{"formula": "NaLaHfSnO6", "sg": "F-43m, #216", "xc": "DFT-PBE", "calculated bandgap [eV]": 2.89}
{"formula": "ordered Cd0.5Zn0.5Se", "sg": "P3m1, #156", "case": "at 6 GPa", "xc": "DFT-PBEsol", "calculated bandgap [eV]": 0.83, "experiment": "Cd0.5Zn0.5Se (alloy, F-43m) at ambient pressure: band gap 2.1 eV (experimental value quoted from Adachi's 2009 compilation)"}
{"formula": "Mg2SnBr6", "case": "sheet", "xc": "DFT-PBEsol", "calculated bandgap [eV]": 2.88}
{"formula": "delta-titanium mononitride", "case": "biaxially strained by -1.5% in the (110) plane", "xc": "DFT (r2SCAN)", "calculated bandgap [eV]": 0.00, "experiment": "unstrained TiN (rock-salt (B1), Fm-3m): band gap 0 eV (a metal, no gap)"}
{"formula": "dihafnium silicide", "sg": "I4/mcm, #140", "xc": "DFT-PBEsol", "calculated bandgap [eV]": 0.00}
{"formula": "corundum-type titanium sesquioxide", "case": "biaxially strained by -0.5% in the (10-10) plane", "xc": "DFT-PBEsol", "calculated bandgap [eV]": 0.00, "experiment": "unstrained Ti2O3 (R-3c): band gap 0.1 eV"}
{"formula": "LaGdCuO4", "sg": "I4mm, #107", "xc": "DFT-PBE", "calculated bandgap [eV]": 0.00, "experiment": "LaGdCuO4 (phase not stated): optical gap 1.8 eV (single crystal, in the basal plane, 290 K, charge-transfer absorption peak position, excitonic, reflectivity)"}
{"formula": "ordered Ga0.5Al0.5As", "sg": "C2, #5", "xc": "HSE06@PBE", "calculated bandgap [eV]": 1.59}
{"formula": "Na2H8AsPO10", "sg": "Pm", "xc": "DFT-PBEsol", "calculated bandgap [eV]": 4.30}
{"formula": "inverse perovskite lithium barium fluoride", "case": "+3% shear deformation between [110] and [001]", "xc": "GW (G₀W₀@PBE)", "calculated bandgap [eV]": 9.79, "experiment": "unstrained LiBaF3 (Pm-3m): band gap 9.8 eV"}
{"formula": "SrSn3", "sg": "Pm-3m, #221", "case": "fixed SrPb3 cell", "xc": "PBE+D3(BJ)", "calculated bandgap [eV]": 0.00}
{"formula": "ordered Ge0.625Si0.375", "sg": "P3m1, #156", "case": "+0.8% uniaxial deformation along [1-100]", "xc": "PBE0", "remark": "doubtful: the step to a band edge, which was taken from another method's bands, may not hold here", "calculated bandgap [eV]": 1.59}
{"formula": "Al2Ga2SiO8", "sg": "C2/m, #12", "xc": "DFT-PBEsol", "calculated bandgap [eV]": 3.35}
{"formula": "lithium niobate-type zinc metagermanate", "case": "biaxially strained by -2% in the (10-10) plane", "xc": "DFT (LDA)", "calculated bandgap [eV]": 2.14}
{"formula": "hexagonal Ge2Sb2Te5", "sg": "P-3m1", "xc": "hybrid DFT (HSE06)", "calculated bandgap [eV]": 0.59, "experiment": "optical gap 0.5 eV (hexagonal)"}
{"formula": "α-cesium chloride", "case": "biaxially strained by +1.5% in the (001) plane", "xc": "LAK", "calculated bandgap [eV]": 5.82, "experiment": "unstrained CsCl (Pm-3m): band gap 8.3 eV"}
{"formula": "MgCd2HgTe4", "sg": "Pm, #6", "case": "+2.25% shear deformation between [010] and [100]", "xc": "DFT-PBEsol", "calculated bandgap [eV]": 0.75}
{"formula": "TiWGa6", "sg": "C2/m, #12", "xc": "DFT (r2SCAN)", "calculated bandgap [eV]": 0.00}
{"formula": "KZnP", "sg": "P6_3/mmc, #194", "xc": "GW (G₀W₀@PBEsol)", "calculated bandgap [eV]": 1.45}
{"formula": "HfCo2Si", "sg": "P4/mmm, #123", "xc": "DFT-PBEsol", "calculated bandgap [eV]": 0.00}
{"formula": "Mo2GaC MAX phase", "case": "biaxially strained by -2.4% in the (0001) plane", "xc": "r²SCAN+rVV10", "calculated bandgap [eV]": 0.00, "experiment": "unstrained Mo2GaC (MAX phase, P63/mmc): band gap 0 eV (a metal, no gap)"}
{"formula": "LiC", "sg": "Fm-3m, #225", "xc": "PBEsol+D3(BJ)", "calculated bandgap [eV]": 0.00}
{"formula": "HfZrS4", "sg": "P-3m1", "case": "+4.5% biaxial strain in the (0001) plane, other dimensions held", "xc": "GW (G₀W₀@PBE)", "calculated bandgap [eV]": 1.91}
{"formula": "zinc-blende gallium(III) arsenide", "xc": "revPBE", "calculated bandgap [eV]": 0.55, "experiment": "band gap 1.42 eV (zincblende, 297 K, earlier measurement quoted from literature)"}
{"formula": "copper indium telluride", "sg": "C2/m, #12", "case": "biaxially strained by +1% in the (100) plane", "xc": "LAK", "calculated bandgap [eV]": 0.00, "experiment": "unstrained CuInTe2 (I-42d): band gap 0.96 eV"}
{"formula": "SnGe13", "sg": "Cm, #8", "case": "biaxially strained by -1% in the (010) plane", "xc": "PBE0", "calculated bandgap [eV]": 0.69}
{"formula": "ordered Sn0.25Si0.75O2", "sg": "P2/m, #10", "xc": "PBE0@PBE", "calculated bandgap [eV]": 5.83}
{"formula": "LaY2AlO6", "sg": "Pmn2_1, #31", "xc": "hybrid DFT (HSE06)", "calculated bandgap [eV]": 5.23}
{"formula": "ScInSiGeO7", "sg": "P1", "xc": "DFT-PBEsol", "calculated bandgap [eV]": 3.34}
{"formula": "Na6SiSe", "sg": "P-6m2, #187", "xc": "DFT-PBEsol", "calculated bandgap [eV]": 0.00}
{"formula": "ditantalum boride", "sg": "I4/mcm, #140", "xc": "LAK", "calculated bandgap [eV]": 0.00, "experiment": "band gap 0 eV (C16 (Al2Cu type), a metal, no gap)"}
{"formula": "CuPt-ordered InP0.5As0.5", "case": "biaxially strained by +3% in the (0001) plane", "xc": "HSE03", "remark": "doubtful: the gap is so narrow that the bands may be crossed or inverted", "calculated bandgap [eV]": 0.13}